Calculated properties

We ran r2SCAN on ErZrSbO₅ [P2₁/c] and found that its volume is 14 Å³/atom.

When Sr₂Cu(PO₄)₂ [C2/m] is calculated with r²SCAN+U, the volume is 14 Å³/atom.

We ran r2SCAN on PtV4N3 [P63/mmc] and found that its volume is 10 Å³/atom.

We ran r2SCAN on Zr₆NS₈O₃₃F₉ [P1] and found that its volume is 22 Å³/atom.

We ran r²SCAN+rVV10 on Nb₂VSe₈S [P2₁/m] and found that its volume is 21 Å³/atom.

When TaNbGe₂As₆ [R3̄m] is calculated with r²SCAN+rVV10, the volume is 22 Å³/atom.

We ran r²SCAN+rVV10 on MgO [P63/mmc] and found that its volume is 9 Å³/atom. When MgO (Fm-3m) is measured, the volume is 9.34 Å³/atom (296 K, diffraction).

When the copper indium selenide Cu₅InSe₄ [P1] is calculated with r²SCAN+rVV10, the volume is 20 Å³/atom.